Calculated properties

Crystal; Space group; Case; Theory; Calculated minimum direct band gap [eV]; experiment
AlN (aluminum nitride); Fm3̄m; +1.6% biaxial strain in (111), no Poisson relaxation; HSE06 hybrid DFT; 6.718; AlN (F-43m): smallest direct gap 5.93 eV (film, spectroscopic ellipsometry)
AlPO₄ (aluminum phosphate); I4̄; -1.5% biaxial strain parallel to (001); DFT-LDA; 5.981; -
ordered Mg₂Ge₀.₅Si₀.₅O₄; P3m1; -; r2SCAN meta-GGA; 4.749; -
CsI (cesium iodide); Fm3̄m; +3% biaxial strain in (001), no Poisson relaxation; HSE06 hybrid DFT; 4.859; unstrained CsI (Pm-3m): band gap 6.2 eV
InAlPAs; R3m; -1.5% biaxial strain in the (0001) plane; DFT-LDA; 0.616; -
BaPbO₂; Pma2; -; DFT-LDA; 1.677; -
rhombohedral barium titanate; -; +1% biaxial strain parallel to (0001); GW (G0W0 from LDA); 4.486; unstrained BaTiO3 (P4mm): smallest direct gap 3.05 eV (298 K, optical absorption)
BiTeCl (bismuth tellurochloride); P6₃mc; -; r²SCAN+rVV10; 1.508; band gap 0.7 eV (polar hexagonal layered, optical spectroscopy)
MgHfO₃ (magnesium hafnate); Pnma; -; HSE06@PBE; 6.292; -
fluorite cadmium fluoride; -; uniaxially strained by -1.5% along [110]; WC; 3.395; unstrained CdF2 (Fm-3m): smallest direct gap 8.4 eV
LuF₃ (lutetium fluoride); P3̄m1; under 4 GPa pressure; HSE06@PBE; 10.25; -
ordered Zn₀.₅Cd₀.₅SnO₃; R3; under 10 GPa pressure; HSE06@PBE; 3.316; -